formula	space group	system	method	remark	result	experiment
O6 Sn1 Sr2 Zr1	No. 123	-	MACE-MPA-0 (machine-learned potential)	-	cell volume per atom 14.3 Å³ per atom	-
Al1 Ga1 O3(11-20) surface	No. 148	9.9 Å film	GGA-PBE	-	conduction band minimum below the vacuum level 4.81 eV	-
C1 Nb1 W1	No. 156	-	GGA-PBEsol	-	E_form -0.35 eV atom⁻¹	-
InGaPAs	R3m	(11-20) surface, 4.0 Å film	WC	-	surface energy 0.50 J/m^2	-
Al3 Ga3 N5 P1	No. 156	Ge_Ga center (site 2 of 3), 1 in 9	GGA-PBE	-	energy of substitution 2.44 eV	-
Al2 B1 In2 P5(010) surface	No. 8	5.8 Å film	r²SCAN	-	ionization potential (IP) 5.51 eV	-
Al1 In1 Mg1 O4	No. 160	-	GGA-PBEsol	-	ε_s 8.9	-
Al2 As4 Ga2 In1 P1	No. 8	-	GGA-PBE	-	E_form -0.38 eV atom⁻¹	-
B20 RhGe	No. 198	-	GGA-PBE	doubtful: it includes the strain energy of another functional's geometry	E_form -0.49 eV atom⁻¹	RhGe (Pnma): formation enthalpy -113.8 kJ/mol (direct synthesis calorimetry)
N1 P1 Pb1 Zn1	No. 156	-	PBE+D3(BJ)	-	density of states within about 0.2 eV of the Fermi energy 0.343 states/eV per atom; mean magnitude of the group velocity on the Fermi surface 3.548 10⁵ m/s	-
NbSbO5	Cmc21	-	GGA-PBE	-	electron effective mass 1.59 m0	-
C3 Ca2 Cd1 N6	No. 12	-	GGA-PBEsol	-	compression modulus 81 GPa	-
Ga1 N3 Sc1 Y1	No. 156	Zn_Ga center, 1 in 4	GGA-PBE	doubtful: the moment doesn't fit the electron count, so bands are partly filled on this k-mesh	net spin magnetisation per cell 0.539 Bohr magnetons; max. atomic spin moment m_s 0.078 Bohr magnetons	-
Pt2Si	I4/mmm	neutral Si-on-Pt antisite, 24-atom cell, Si-rich	revTPSS	doubtful: it includes the strain energy of another functional's geometry	E_f 1.10 eV	-
Se1 Te5 Zn6(100) surface	No. 5	19.1 Å film	GGA-PBE	-	conduction band minimum below the vacuum level 3.66 eV	-
N1 Ta2(110) surface	No. 141	7.7 Å film	GGA-PBEsol	-	average nearest-neighbor distance 2.057 Å; slab thickness between the outermost nuclei 6.213 Å; smallest interatomic separation 1.939 Å	-